Computed values

Q: What does optB88-vdW give for WTaGeSi3 in Cm, No. 8?
A: The cell volume per atom is 15 A^3/atom.

Task: estimate the Tersoff (force field) result for GeSi5 in I-4m2, No. 119 (under 1 GPa pressure).
Answer: cell volume per atom 20 A^3/atom

Task: estimate the r²SCAN result for Ag2CuSn in P-6m2, No. 187 (under 8 GPa pressure).
Answer: cell volume per atom 17 A^3/atom

Experimentally, La2Sb (I4/mmm) has a volume of 32.32 Å³/atom (diffraction).
Task: estimate the r²SCAN result for La2Sb in I4/mmm, No. 139.
Answer: cell volume per atom 33 A^3/atom

Task: estimate the PBEsol result for Si5GeN8 in Pm (-0.8% biaxial strain in the (100) plane).
Answer: cell volume per atom 11 A^3/atom

Task: estimate the PBEsol result for NbTeF2 in P4/mmm, No. 123 (+1.2% equibiaxial strain in (001)).
Answer: cell volume per atom 22 A^3/atom

As measured, unstrained SrAuBi (P63/mmc) has a volume of 28.80 Å³/atom (diffraction).
Q: What does SevenNet-l3i5 (machine-learned potential) give for SrAuBi in P6_3/mmc, No. 194 (-1% equibiaxial strain in (10-10))?
A: The cell volume per atom is 31 A^3/atom.

In experiments on InAs (F-43m), the volume is 27.79 Å³/atom (diffraction).
Q: What does PBEsol give for wurtzite indium(III) arsenide?
A: The cell volume per atom is 28 A^3/atom.

Task: estimate the PET-MAD-S 1.6 (machine-learned potential) result for ordered Hf0.25Ti0.75O2 in Cm, No. 8.
Answer: cell volume per atom 13 A^3/atom

Task: estimate the MACE-MPA-0+D3(BJ) (machine-learned potential) result for CdZn3O4 in R3m (+0.75% biaxial strain in the (0001) plane).
Answer: cell volume per atom 13 A^3/atom

Task: estimate the r²SCAN result for BiSbSe4 in Cmcm.
Answer: cell volume per atom 35 A^3/atom

Q: What does MACE-MPA-0 (machine-learned potential) give for Zr2Nb3N5 in R-3m, No. 166 (under 20 GPa pressure)?
A: The cell volume per atom is 11 A^3/atom.

Task: estimate the PET-OMAD-S (machine-learned potential) result for Nb3VCN3 in Pmm2, No. 25.
Answer: cell volume per atom 10 A^3/atom

Q: What does PBEsol give for ordered Hg0.5Cd0.5Se in P6_3mc, No. 186?
A: The cell volume per atom is 29 A^3/atom.

Q: What does PET-OMat-S (machine-learned potential) give for NiCu5Al2 in R-3m, No. 166?
A: The cell volume per atom is 12 A^3/atom.

Q: What does MACE-MPA-0 (machine-learned potential) give for BaCo2As2 in I4/mmm, No. 139 (under 20 GPa pressure)?
A: The cell volume per atom is 17 A^3/atom.

Task: estimate the PBE+D3(BJ) result for ordered SnS1.5Se0.5 in P3m1, No. 156.
Answer: cell volume per atom 23 A^3/atom

Q: What does SevenNet-l3i5 (machine-learned potential) give for ThCrSe3 in Cmcm, No. 63?
A: The cell volume per atom is 23 A^3/atom.

Task: estimate the r2SCAN+rVV10 result for ZnCd2Hg3S3Te3 in Cm.
Answer: cell volume per atom 29 A^3/atom

Q: What does r²SCAN give for Ni2AsSb in P-6m2 (+1.5% uniaxial strain along [11-20])?
A: The cell volume per atom is 16 A^3/atom.

Task: estimate the LDA result for ordered Si0.125Ge0.875 in P3m1, No. 156 (-1.5% uniaxial deformation along [0001]).
Answer: cell volume per atom 22 A^3/atom

Q: What does PET-OMAD-S (machine-learned potential) give for Bi5As3 in R3m, No. 160?
A: The cell volume per atom is 30 A^3/atom.

Task: estimate the PBE result for Cd2SeTe in P-4m2.
Answer: cell volume per atom 33 A^3/atom

Q: What does PBE give for Li2BiSbO6 in P4/m, No. 83 (under 12 GPa pressure)?
A: The cell volume per atom is 11 A^3/atom.

Task: estimate the rev-vdW-DF2 result for Al2B4N5P in P3m1, No. 156.
Answer: cell volume per atom 9 A^3/atom

Task: estimate the PBE+D3 result for luzonite-type Ga0.75In0.25N.
Answer: cell volume per atom 13 A^3/atom

Q: What does PET-MAD-S 1.6+D3(BJ) (machine-learned potential) give for W2MoS5Se in Cm, No. 8 (+1% uniaxial deformation along [010])?
A: The cell volume per atom is 18 A^3/atom.

Experiment gives unstrained RbI (Fm-3m) a volume of 49.47 Å³/atom (diffraction).
Task: estimate the PET-MAD-S 1.6+D3(BJ) (machine-learned potential) result for CsCl-type rubidium iodide (+1% equibiaxial strain in (001)).
Answer: cell volume per atom 43 A^3/atom

Task: estimate the LDA result for Sr3ZnO4 in Pm-3m, No. 221.
Answer: cell volume per atom 15 A^3/atom

Task: estimate the SevenNet-l3i5 (machine-learned potential) result for Zr3InN4 in Pm-3m.
Answer: cell volume per atom 13 A^3/atom

Q: What does MACE-MPA-0 (machine-learned potential) give for Ta2AlC MAX phase in P63/mmc?
A: The cell volume per atom is 14 A^3/atom.

Q: What does revPBE give for Ga6P5As in P3m1 (-1% biaxial strain in the (0001) plane)?
A: The cell volume per atom is 22 A^3/atom.